{"formula": "KLiMnO2", "sg": "C2/m", "case": "neutral Li vacancy, 30-atom cell", "xc": "r2SCAN", "total magnetic moment per cell [μB]": 29, "maximum local spin moment [μB]": 4.227}
{"formula": "WSSe", "sg": "Pm", "xc": "HSE06", "theoretical Eg [eV]": 1.28, "experiment": "WSSe (P3m1): optical gap = 1.84 eV (film, 1 layer, photoluminescence band centre)"}
{"formula": "VSSe", "sg": "P3m1", "case": "sheet, 4 layers", "xc": "LDA", "remark": "doubtful", "E_vac − EF [eV]": 5.08}
{"formula": "Fe3Sn", "sg": "Fm-3m", "case": "arsenic replacing tin (As_Sn), 1 in 8", "xc": "PET-OMat-S (machine-learned potential)", "ΔE_sub [eV]": -0.65}
{"formula": "Bi3Te2Se", "sg": "P3m1", "case": "neutral selenium antisite on the tellurium site (Se_Te) (site 4 of 4), 36-atom cell", "xc": "LDA", "theoretical E_LUMO − E_HOMO [eV]": 0.086}
{"formula": "ThNi2B2C", "sg": "I4/mmm", "case": "iron replacing nickel (Fe_Ni), 1 in 10", "xc": "MACE-MPA-0 (machine-learned potential)", "ΔE_sub [eV]": 0.32}
{"formula": "Ta2Mo2AsP3", "sg": "Cm", "case": "neutral arsenic antisite on the phosphorus site (As_P) (site 3 of 3), 24-atom cell, from the pure elements", "xc": "PET-OMAD-S (machine-learned potential)", "defect formation enthalpy ΔHf [eV]": 0.83}
{"formula": "orthorhombic ZnGeN2", "sg": "Pna21", "case": "(010) surface, 9.6 Å film", "xc": "PBEsol+D3", "IP [eV]": 6.11}
{"formula": "Ga2S3 (gallium(III) sulfide)", "sg": "R-3", "case": "(11-20) slab, 12.4 Å film", "xc": "PBEsol", "remark": "doubtful: the cells may differ in a second way, such as a distortion that only some of them made, so their differences needn't come from the stated change", "IP [eV]": 6.09}
{"formula": "CdZnSe2", "sg": "Cm", "xc": "PBEsol", "theoretical minimum direct band gap [eV]": 0.766, "experiment": "CdZnSe2 (alloy, F-43m): band gap = 2.1 eV (experimental value quoted from Adachi's 2009 compilation)"}
{"formula": "TaPbSe2", "sg": "P-6m2", "case": "(11-20) slab, 5.2 Å film", "xc": "PBE", "remark": "doubtful", "density of states N(E) averaged over approximately EF ± 0.2 eV [states/eV per atom]": 0.649}
{"formula": "In2GaP3", "sg": "P3m1", "case": "(11-20) slab, 8.1 Å film", "xc": "PBE+D3", "electron affinity χ [eV]": 3.85}
{"formula": "V2WC3", "sg": "P-62c", "case": "(10-10) surface, 8.5 Å film", "xc": "PET-MAD-S 1.6 (machine-learned potential)", "specific surface energy [J/m^2]": 3.63}
{"formula": "rock-salt strontium sulfide", "sg": "Fm-3m", "case": "neutral lithium interstitial defect (Li_i), 32-atom cell, S-rich", "xc": "PBE", "defect formation enthalpy ΔHf [eV]": 1.11}
{"formula": "WP (tungsten phosphide)", "sg": "P-6m2", "case": "sulfur replacing phosphorus (S_P), 25% S", "xc": "WC", "density of states N(E) averaged over approximately EF ± 0.4 eV [states/eV per atom]": 0.398}
{"formula": "MnBi2Te4", "sg": "R-3m", "xc": "optB88-vdW", "theoretical Eg [eV]": 0.37, "experiment": "band gap = 0.17 eV (single crystal, 30 K, infrared interband onset)"}
{"formula": "Li4Fe4S4Te3Se", "sg": "P3m1", "xc": "PBE", "theoretical Eg [eV]": 0.00}
{"formula": "Hf5S9Se", "sg": "P3m1", "case": "neutral Se-on-S antisite (site 9 of 9), 45-atom cell", "xc": "PBE+D3(BJ)", "mean radial displacement of the defect's first coordination shell (positive outward) [Å]": 0.041, "maximum atomic displacement in the host lattice [Å]": 0.048}
{"formula": "Al6P5N", "sg": "P31m", "case": "neutral aluminum monovacancy (V_Al) (site 1 of 3), 36-atom cell, from the pure elements", "xc": "vdW-DF", "remark": "doubtful: it includes the strain energy of another functional's geometry", "defect formation enthalpy ΔHf [eV]": 5.27}
{"formula": "ordered Hf0.2Zr0.8N", "sg": "I4/m", "xc": "r2SCAN", "density of states N(E) averaged over approximately EF ± 0.4 eV [states/eV per atom]": 0.320}
{"formula": "ordered Mg0.5Cd0.5Se", "sg": "R3m", "case": "(11-20) slab, 4.3 Å film", "xc": "PBE", "specific surface energy [J/m^2]": 0.29}
{"formula": "MgZnIn4O8", "sg": "F-43m", "xc": "PBEsol", "transverse wave speed cT in a polycrystalline solid [km/s]": 3.080, "Debye temperature from elastic constants [K]": 439.3}
{"formula": "rutile titanium dioxide", "xc": "PBEsol", "unit cell dimension a [Å]": 4.598, "unit-cell parameter c [Å]": 2.947, "crystallographic density Dx [g/cm3]": 4.257, "average nearest-neighbour interatomic distance [Å]": 1.947, "minimum nearest-neighbour distance [Å]": 1.947, "experiment": "a = 4.59 Å (tP6), density = 4.25 g/cm³ (rutile, synthetic)"}
{"formula": "CdBe4S3Se2", "sg": "R3m", "case": "(11-20) slab, 5.4 Å film", "xc": "HSE06", "theoretical minimum direct band gap [eV]": 3.458}